Computed values

cubic double perovskite strontium aluminum tantalate by HSE06 → theoretical direct gap Eg^dir 5.23 eV
triclinic Ni8InB15O32 in P1 by r2SCAN+U → net magnetic moment μ 0.00 μB/atom
tetragonal ZnBeTe2 in P-4m2, ISPIN = 1 by HSEsol → theoretical band gap Eg 2.38 eV
monoclinic CaPtSi(100) surface in P21/c by r2SCAN → work function 2.80 eV
rhombohedral Ca2Pt3O8 in R-3m by r2SCAN+rVV10 → density 7.75 g/cm^3, signed distance to the hull of all other phases (positive above) 7 meV atom⁻¹, cohesive energy of the solid 5.08 eV atom⁻¹
LiAgGa2S4 in Pc by r2SCAN → density 3.81 g/cm^3, signed distance to the hull of all other phases (positive above) 0 meV atom⁻¹, cohesive energy of the solid 3.64 eV atom⁻¹
Hf2Os3Al in R-3m by r2SCAN → maximum local magnetic moment 0.46 μB, spontaneous magnetization 0.17 T, absolute spin polarisation at the Fermi level 15 %, FM stabilisation energy against the most favourable competing order 4 meV per magnetic atom
tetragonal LiBS2 (lithium metathioborate) in I-42d by HSE06 → net magnetic moment μ 0.00 μB/atom
monoclinic KBiO2 in C2/c by DD-RSH-CAM → bandgap calculated with the DD-RSH-CAM functional 3.55 eV
BiS2 in C2/m by r2SCAN+D4 → K0 35 GPa [experimental value: bulk modulus = 35.5 GPa (monoclinic high-pressure phase, powder XRD in diamond anvil cell)]
tetragonal CaTi2Rh3 in P4/mmm by r2SCAN → density 7.43 g/cm^3, signed distance to the hull of all other phases (positive above) -17 meV atom⁻¹, cohesive energy of the solid 5.37 eV atom⁻¹, electronic DOS g(EF) 0.63 per eV per atom
cubic TiW3 in Fm-3m, boron interstitial by r2SCAN → B binding energy (one added atom) -0.78 eV, volume change on inserting one B atom 9.4 Å³, B-induced change in net cell magnetic moment (one atom added) 0.00 μB
orthorhombic LaTl2Bi2 in Cmcm by r2SCAN+rVV10 → net magnetic moment μ 0.00 μB/atom
orthorhombic V2B3 in Cmcm, ISPIN = 1 by r2SCAN → ΔHf -0.85 eV atom⁻¹ [experimental value: V2B3 (Cmcm): formation enthalpy = -82.5 kcal/mol (298 K)]
cubic Nb2Ir6B(111) surface in Fm-3m by r2SCAN → work function 5.21 eV
Bi7Ru16AsO48 in Cm by r2SCAN → shear modulus 57 GPa, modulus of elasticity in tension 149 GPa